## tetragonal TiTa4Nb5(101) in P4/mmm, No. 123, 9.6 Å film
r²SCAN+SOC results
workfunction: 3.67 eV

## tetragonal Sc3GeN(100) in P4/mbm, No. 127, 12.2 Å film
optB88-vdW results
workfunction: 2.80 eV

## cubic PuTe (plutonium telluride) in Fm-3m, No. 225, (110) facet, 4.3 Å film
mBEEF results
workfunction: 3.58 eV

## SbTeSe in C2/m, (100) surface, 12.5 Å film
mTASK results
workfunction: 5.29 eV

## tetragonal TaIr4Al5(110) in P4/mmm, No. 123, 8.3 Å film
SCAN+rVV10 results
workfunction: 5.02 eV

## orthorhombic CuSn2(001) in Pnma, No. 62, 11.7 Å film
DFT-r2SCAN results
workfunction: 4.57 eV

## La6Ag5Al, (010) slab, about 8 Å thick ({110} on the underlying cubic axes), with Au for the outermost Ag
DFT-PBEsol results
workfunction: 2.99 eV

## In2Te, (100) film, about 9 Å thick, with Au for the outermost In
HSEsol results
workfunction: 5.06 eV

## BaPt2Zn2 in I4/mmm, (100) surface, 10.8 Å film
HSE12s results
workfunction: 3.30 eV

## InGaSTe, Hg replacing Ga in a sheet, 1 in 9
r²SCAN+rVV10 results
remark: doubtful
workfunction: 5.69 eV

## tetragonal AgAl3(100) in P4/nmm, No. 129, 5.7 Å film
HISS results
workfunction: 4.25 eV

## monoclinic Ba8AuIn2(001) in C2/m, No. 12, 7.6 Å film
DFT-HSE06 results
workfunction: 2.47 eV

## Fe2Zr2CSi2 in C2/m, (100) surface, 11.9 Å film
DFT-PBEsol results
workfunction: 4.12 eV

## tetragonal Au6CuIn2(001) in P4_2/mnm, No. 136, 8.0 Å film
AM05 results
workfunction: 4.29 eV

## rhombohedral BaSrPtGe(11-20) in R3m, No. 160, 6.6 Å film
DFT-PBEsol results
workfunction: 2.88 eV

## trigonal Rh3Zn2Sb(11-20) in P-3m1, No. 164, 6.5 Å film
DFT-HSE06 results
workfunction: 4.63 eV

## cubic VRu3(111) in Pm-3m, No. 221, 8.7 Å film
rMS-RPBEl results
workfunction: 4.59 eV

## Ni5Ge, (100) slab, about 11 Å thick, with Co for the outermost Ni
DFT-r2SCAN results
remark: doubtful
workfunction: 4.34 eV

## LaPdSb2 in P4/nmm, (100) surface, 9.0 Å film
DFT-r2SCAN results
workfunction: 3.76 eV

## monoclinic V2Sn3Se10 in C2/m, No. 12, 2D sheet, 2 layers
DFT-r2SCAN results
workfunction: 5.90 eV

## Ta2S, vanadium replacing Ta (13-fold site) in a sheet, 25% V
DFT-r2SCAN results
remark: doubtful
workfunction: 4.54 eV

## ThCd2 in P6/mmm, (10-11) surface, 13.3 Å film
DFT-r2SCAN results
workfunction: 3.60 eV

## trigonal Y2C (yttrium hypocarbide) in P-3m1, No. 164, (11-20) facet, 8.9 Å film
MS-B86bl results
workfunction: 2.74 eV
expt.: Y2C (R-3m): work function = 2.9 eV (polycrystal, photoelectron spectroscopy)

## tetragonal Co3Zn(110) in P4/mmm, No. 123, 3.6 Å film
DFT-HSE06 results
workfunction: 4.23 eV